Task: estimate the HSE06+D3 result for AsS (arsenic monosulfide) in C2/c (at 1.5 GPa).
Answer: calculated energy band gap 2.26 eV
Experiment gives AsS (P21/c) at ambient pressure a band gap of 2.4 eV (single crystal, photoconductivity threshold).

Task: estimate the HSE result for CaMgZr2O6 in Pmn21.
Answer: calculated energy band gap 5.74 eV

Task: estimate the M06-HF result for Sc2C3N6 in R-3c (at 10 GPa).
Answer: calculated energy band gap 10.03 eV

Task: estimate the HSE03 result for Ni3Cu6Sn2Bi in P3m1.
Answer: calculated energy band gap 0.00 eV

Q: What does HSE12s+SOC give for Sn2Ti2S3Te5 in P3m1?
A: The calculated energy band gap is 0.00 eV.

Q: What does HSE give for MnCoPd2Cu8 in I4mm (constrained to the MnCoPd2Ni8 lattice)?
A: The calculated energy band gap is 0.00 eV.

Q: What does HSE06+D3(BJ) give for MgSn3Zn2O6 in Cmm2?
A: The calculated energy band gap is 1.19 eV.

Q: What does HSEsol+SOC give for NiTi2Te4 in C2/m?
A: The calculated energy band gap is 0.00 eV.

Task: estimate the GW (G₀W₀@r²SCAN) result for Ca3N2 in P63/mmc.
Answer: calculated energy band gap 1.52 eV
When Ca3N2 (α, anti-bixbyite, Ia-3) is measured, the band gap is 1.55 eV.

Q: What does GLLB-SC give for Li2ZnBr2I2 in P1 (uniaxial strain ε = +2% along [010])?
A: The calculated energy band gap is 5.59 eV.

Task: estimate the HSE06+D3(BJ) result for C3H3BrN2S3 in P21/m ((001) biaxial strain, ε = -0.5%).
Answer: calculated energy band gap 2.23 eV

Q: What does HISS give for PuIn3 in P4/mmm (remark: not the ground state)?
A: The calculated energy band gap is 0.00 eV.

Task: estimate the rev-vdW-DF2 result for 1T-niobium disulfide (uniaxial strain ε = -1.2% along [1-100]).
Answer: calculated energy band gap 0.00 eV
Experimentally, unstrained NbS2 (phase not stated) has a band gap of 0 eV (a metal, no gap).

Task: estimate the HSE result for Cr6GaP in Pm-3.
Answer: calculated energy band gap 0.00 eV

Task: estimate the rev-vdW-DF2 result for SnSi2O6 in C222 (+2.4% biaxial strain parallel to (001), zero out-of-plane strain).
Answer: calculated energy band gap 3.16 eV

Q: What does r²SCAN+SOC give for BaAg2ZnSi in Imm2?
A: The calculated energy band gap is 0.00 eV.

Task: estimate the r²SCAN result for CoPt7 in I4/mmm.
Answer: calculated energy band gap 0.00 eV

Q: What does HSE12 give for C4H6N2Te3 in P21/c?
A: The calculated energy band gap is 2.49 eV.

Task: estimate the LDA result for Cu5Zn4In in P4/mmm.
Answer: calculated energy band gap 0.00 eV

Task: estimate the BEEF-vdW result for CuIn3As2S2 in P-4m2.
Answer: calculated energy band gap 0.00 eV

Q: What does GGA-PBEsol give for CrPdNi6 in P4/mmm?
A: The calculated energy band gap is 0.00 eV.

Q: What does HSE give for InO (indium monoxide) in P41212?
A: The calculated energy band gap is 3.50 eV.

Q: What does HSE06+D3(BJ) give for Hf3S5Te in P3m1?
A: The calculated energy band gap is 0.00 eV.

Task: estimate the HSEsol result for Ca3MgMo4O16 in C2 (applied [001]–[010] shear of +3%).
Answer: calculated energy band gap 4.19 eV

Q: What does LDA give for Ti2PtTe6 in C2/m (at 6 GPa)?
A: The calculated energy band gap is 0.00 eV.

Q: What does r²SCAN give for ZnTe in Pnma?
A: The calculated energy band gap is 1.66 eV.
In the lab, ZnTe (cubic, F-43m) shows a band gap of 2.26 eV (300 K).

Task: estimate the r²SCANh result for C10H12N2O8S2 in P-1 ((001) biaxial strain, ε = -1%).
Answer: calculated energy band gap 4.77 eV

Q: What does BEEF-vdW give for CdCu4S5 in I-4?
A: The calculated energy band gap is 0.00 eV.

Task: estimate the HSE06@PBE result for Ge2N2O in Imm2 (+1% biaxial strain in the (100) plane).
Answer: calculated energy band gap 4.02 eV

Q: What does HSE06+D3(BJ) give for Au2GeSe3 in Cmc21 ((100) biaxial strain, ε = -0.75%)?
A: The calculated energy band gap is 1.53 eV.

Q: What does GLLB-SC give for Y2SnTe4 in Cm (at 2 GPa)?
A: The calculated energy band gap is 1.04 eV.

Task: estimate the HSE result for IrAu7 in Fm-3m.
Answer: calculated energy band gap 0.00 eV